Computed values

[r²SCAN] YHfNi2P2 (P6_3/mmc, no. 194): volume = 15.6 Å³/atom
[r2SCAN+U] RbSrNpBr6 (P-31c, no. 163): volume = 42.2 Å³/atom
[r2SCAN+rVV10] LaZnBi2 (P4/nmm, no. 129): volume = 27.7 Å³/atom
[r²SCAN] AgCrZrS4 (Imma): volume = 20.6 Å³/atom
[r2SCAN+rVV10] Cs2NbOCl5 (I4mm, no. 107): volume = 28.9 Å³/atom
[r²SCAN] Pd6PtSn12 (R-3, no. 148): volume = 23.6 Å³/atom
[r²SCAN] Pd8Ge2As (C2/m): volume = 15.2 Å³/atom
[r²SCAN] PrPdIn2 (I4mm, no. 107): volume = 23.2 Å³/atom [measured: volume = 22.60 Å³/atom (diffraction)]
[r²SCAN] Y3CoPd (P2_1/m, no. 11): volume = 24.1 Å³/atom
[r2SCAN+rVV10] GeSbP (Pm, no. 6): volume = 25.4 Å³/atom
[r2SCAN+U] Fe4Ti2O9 (P-1, no. 2): volume = 10.4 Å³/atom
[r2SCAN+rVV10] SrHAt (P4/nmm, no. 129): volume = 27.8 Å³/atom